Calculated properties

trigonal SnTiS4 in P3m1, under an applied pressure of 2 GPa by DFT-LDA (remark: doubtful: the gap is so narrow that the bands may be crossed or inverted) -> theoretical direct band gap 0.350 eV
hexagonal Bi6VP4 in P63mc by GGA-PBE -> ΔHf 0.2 eV per atom
orthorhombic ordered Ge0.875Si0.125 in Pmm2, ε_biax = +1.5% in the (100) plane by PET-MAD-S 1.6 (machine-learned potential) -> volume 23 Å³ per atom
NaGaSe2 in P-6m2 by PBE+D3(BJ) -> ρ_calc 3.879 g/cm³, ⟨dNN⟩ 2.596 Å, a 3.778 Å, c lattice constant 17.36 Å, avg. NN distance at the Na site (4 neighbors) 2.903 Å
tetragonal copper gallium oxide in P4mm by SevenNet-l3i5 (machine-learned potential) (remark: doubtful: it includes the strain energy of another functional's geometry) -> ΔHf -0.8 eV per atom
InGaS2 in P-6m2 by DFT-LDA -> minimum optical phonon frequency ω_min at the Γ point (imaginary modes negative) 22.20 1/cm
AlTi2N MAX phase, ε_biax = -1.6% in the (0001) plane by GGA-PBE -> electronic density of states near the Fermi level (within about 0.2 eV) 0.465 states/eV per atom, E_strain 7.151 meV atom⁻¹, mean in-plane stress (negative in compression) -5.544 GPa
trigonal B3AlN2P2 in P3m1 by GGA-PBE -> ΔHf -0.4 eV per atom
cubic GeNiSi in F-43m by GGA-PBE -> minimum optical phonon frequency ω_min at the Γ point (imaginary modes negative) 214.3 1/cm
trigonal BiMn2Br in P3m1 by PET-OMat-S (machine-learned potential) (remark: doubtful: it relaxed to a cell whose proportions differ from the given one's by over 8%) -> ΔHf 0.2 eV per atom
cubic cesium fluorosilicate in Fm-3m by HSE06@PBE -> theoretical direct band gap 9.473 eV
tetragonal IrCeSi3 in I4mm by GGA-PBE -> highest spin magnetic moment among all atomic sites 0.420 Bohr magnetons
monoclinic ordered Hg0.25Zn0.75S0.75Te0.25 in Cm, ε_[001] = -1.5%, uniaxial by HSE06+D3(BJ)-ATM (remark: doubtful: it includes the strain energy of another functional's geometry) -> E_strain 0.136 meV atom⁻¹
ReMoSe4, ultrathin sheet, +2.25% uniaxial strain along the shortest lattice vector by WC -> electronic density of states near the Fermi level (within about 0.2 eV) 0.564 states/eV per atom
orthorhombic ordered Ga0.5Al0.5P0.5Sb0.5 in Pmm2 by r²SCAN -> minimum optical phonon frequency ω_min at the Γ point (imaginary modes negative) 83.42 1/cm
monoclinic Ni4FeCrO8 in C2/m by PBE+U -> volume 11 Å³ per atom
Cs2O in R-3m, -1.5% uniaxial strain along [1-100] by GGA-PBE -> c lattice constant 22.50 Å, ρ_calc 4.001 g/cm³, ⟨dNN⟩ 2.862 Å, minimum distance from O to its nearest neighbors 2.862 Å, longest O–neighbour distance in the first coordination sphere 2.900 Å, mean transverse strain ε_trans 0.432 % [expt.: unstrained Cs2O (anti-CdCl2 type, R-3m): a = 4.25, c = 18.967 Å; unstrained Cs2O (hexagonal, R-3m): density = 4.65 g/cm³ (298 K)]
zinc-blende InP in F-43m, +1.2% shear strain between [110] and [001] by PET-OMAD-S (machine-learned potential) (remark: without LO-TO splitting) -> highest phonon wavenumber at q = 0 (without LO–TO splitting) 296 1/cm [expt.: InP (F-43m): highest zone-centre phonon = 304 cm⁻¹ (at room temperature, by Raman scattering, on a single crystal)]
monoclinic ordered In0.5Al0.25Ga0.25Sb0.75As0.25 in Cm by PET-OMat-S (machine-learned potential) -> minimum optical phonon frequency ω_min at the Γ point (imaginary modes negative) 36.63 1/cm
MoV2O8, ultrathin sheet, +0.5% uniaxial strain along the shortest lattice vector by GGA-PBEsol -> theoretical direct band gap 1.532 eV
trigonal LuYLa2O6 in P3m1, under an applied pressure of 6 GPa by GGA-PBE -> a 3.762 Å, c lattice constant 11.62 Å, ρ_calc 7.439 g/cm³, ⟨dNN⟩ 2.310 Å, longest Lu–neighbour distance in the first coordination sphere 2.222 Å, ΔV/V -4.352 %
tetragonal Al6GaSb7 in I-4m2, ε_biax = -0.5% in the (001) plane by GGA-PBE -> theoretical direct band gap 1.022 eV
tetragonal BiNaO2 in P4mm by PBE+D3(BJ) (remark: doubtful) -> harmonic average of the effective mass of holes over crystal directions 1.660 m_e
trigonal ordered Sc0.5Al0.5N in P3m1, uniaxial strain ∥ [11-20]: +3.6%, transverse dimensions constant by DFT-LDA -> mean clamped-ion dielectric constant 5.994
K2ClBr in P4/mmm by GGA-PBE -> volume 35 Å³ per atom
PtPb2 in P31m by SevenNet-0 (machine-learned potential) -> G_Hill 7.88 GPa, aggregate Young's modulus Y (VRH) 21.85 GPa, elastic stiffness constant C11 60.91 GPa, elastic stiffness constant C12 35.18 GPa, elastic stiffness constant C13 22.75 GPa, elastic stiffness constant C33 31.12 GPa
NbMoRuCo in Pmmm by r²SCAN -> electronic density of states near the Fermi level (within about 0.2 eV) 1.004 states/eV per atom, average Fermi velocity 4.717 10⁵ m/s
rhombohedral manganese phosphorus triselenide in R-3 by rev-vdW-DF2 -> theoretical direct band gap 0.897 eV [expt.: band gap = 2.27 eV (rhombohedral van der Waals layered, optical absorption)]
tetragonal Ti3SrBa2O9 in P4mm, ε_biax = +0.5% in the (100) plane by GGA-PBE -> c lattice constant 12.50 Å, ρ_calc 5.453 g/cm³, ⟨dNN⟩ 2.083 Å, minimum distance from Sr to its nearest neighbors 2.684 Å, longest Sr–neighbour distance in the first coordination sphere 2.949 Å, strain perpendicular to the (100) plane -0.345 %
orthorhombic Ti3WSi4 in Pmm2, ε_biax = -1% in the (001) plane by GGA-PBE -> electronic density of states near the Fermi level (within about 0.2 eV) 0.551 states/eV per atom, E_strain 2.895 meV atom⁻¹, mean in-plane stress (negative in compression) -2.688 GPa
tetragonal ordered Ta2.5Nb2.5Si3 in I-4, ε_biax = +0.8% in the (001) plane by GGA-PBE -> a 6.629 Å, c lattice constant 11.85 Å, ρ_calc 9.805 g/cm³, ⟨dNN⟩ 2.583 Å, minimum distance from Nb to its nearest neighbors 2.599 Å, longest Nb–neighbour distance in the first coordination sphere 3.261 Å
wurtzite copper(I) chloride, ε_[1-100] = +1%, uniaxial by GGA-PBE (remark: without LO-TO splitting) -> highest phonon wavenumber at q = 0 (without LO–TO splitting) 246 1/cm [expt.: unstrained CuCl (F-43m): highest zone-centre phonon = 166 cm⁻¹ (4.2 K, inelastic neutron scattering)]